First-principles data

Within r²SCAN, Pd$_{2}$Pt$_{6}$Si (Immm) (uniaxially strained by -1.5% along [010]) is found to have a volume of 14.8 Å³/atom.
Within LDA, S$_{2}$Se$_{5}$TeZr$_{4}$ (P3m1) (-1.5% equibiaxial strain in (0001)) is found to have a density of states within about 0.4 eV of the Fermi level of 0.213 states/eV per atom.
Hg$_{2}$MgS$_{6}$Zn$_{3}$ (P1) was studied in AM05 (remark: doubtful: it includes the strain energy of another functional's geometry), where its formation energy equals -0.63 eV/atom.
Within WC, SrSnO3 (Imma) is found to have a volume of 13.5 Å³/atom. In the lab, SrSnO3 (Pnma) shows a volume of 13.07 Å³/atom (diffraction).
Rh$_{2}$S$_{6}$Sr (P$\bar{3}$1m) was studied in HSE06, where its density of states within about 0.2 eV of the Fermi level equals 0.318 states/eV per atom.
Within HSE06, Al$_{4}$CuNi$_{5}$ (P4/mmm) is found to have a bulk modulus of 171 GPa.
CdHfO$_{3}$ (R$\bar{3}$) was studied in LDA (remark: doubtful: it includes the strain energy of another functional's geometry), where its formation energy equals -2.99 eV/atom.
Cu$_{2}$S$_{4}$SiZn (Ama2) was studied in r2SCAN0, where its calculated band gap equals 3.38 eV. When Cu2S4SiZn (α, orthorhombic) is measured, the band gap is 3.25 eV.
Within LDA, Ni$_{4}$Pt$_{7}$ (P$\bar{1}$) is found to have a net magnetic moment of 0.44 μB/atom.
Within MS2, K2TaRuO6 (Fm-3m) (remark: not the ground state; doubtful: it includes the strain energy of another functional's geometry) is found to have a formation energy of -2.05 eV/atom.
Within Stillinger-Weber (force field), Hg$_{4}$SSe$_{2}$Te (P$\bar{4}$m2) is found to have a volume of 28.6 Å³/atom.
Cr$_{4}$GaTl (P4/nmm) was studied in r²SCAN (remark: doubtful), where its formation energy equals 0.32 eV/atom.
HfSbTe4 (C2/m) was studied in r2SCAN+D3(BJ), where its density equals 7.032 g/cm³, its mean distance to the nearest neighbour equals 2.902 Å, its lattice constant a equals 15.06 Å, its lattice constant b equals 3.942 Å, its lattice constant c equals 7.367 Å and its β of the conventional cell equals 118.9 °.
bcc Sn (Im$\bar{3}$m) (under 1.5 GPa pressure) was studied in mBEEF, where its density of states within about 0.2 eV of the Fermi level equals 0.528 states/eV per atom and its mean Fermi velocity equals 16.18 10⁵ m/s.
LiLuO$_{2}$ (I4$_{1}$/amd) was studied in LDA, where its hole mass (harmonic mean over directions) equals 0.916 m_e.
high-pressure clinoenstatite (MgSiO3) (C2/c) (+3.6% shear strain between [001] and [010]) was studied in TASK, where its mean electron effective mass equals 0.46 m_e.
Within QSGW, NaO$_{8}$P$_{3}$ (C2/m) is found to have a calculated smallest direct gap of 9.745 eV.
Within mBEEF, U2RuGa8 (P4/mmm) (+1.6% uniaxial strain along [001]) (remark: not the ground state; doubtful) is found to have a largest spin moment on one atom of 2.083 μB.
Within r2SCAN+D3(BJ), Ti2Re2S7Te (Pm) (on the lattice of W2Re2S7Te) is found to have a bulk modulus of 54 GPa.
C18H15BrF3NO (P1) was studied in SevenNet-l3i5+D3(BJ) (machine-learned potential), where its volume equals 10.2 Å³/atom. In the lab, it shows a volume of 10.73 Å³/atom (233 K, diffraction).
As$_{2}$CaLaPd$_{2}$ (P$\bar{3}$m1) was studied in PBEsol, where its density of states within about 0.2 eV of the Fermi level equals 0.325 states/eV per atom.
Al$_{4}$O$_{8}$Si (C2/m) was studied in r²SCAN, where its formation energy equals -3.24 eV/atom.
Within LDA, Br$_{2}$I$_{2}$Li$_{2}$Zn (P1) is found to have a calculated band gap of 3.22 eV.
Within PBEsol, AuCl$_{6}$Cs$_{2}$Cu (I4/mmm) is found to have an elastic constant C33 of 33.28 GPa, an elastic constant C44 of 8.51 GPa, a Poisson's ratio (Hill average) of 0.278, a longitudinal speed of sound in a polycrystal of 2.633 km/s, a transverse speed of sound in a polycrystal of 1.460 km/s and an elastic Debye temperature of 161.6 K.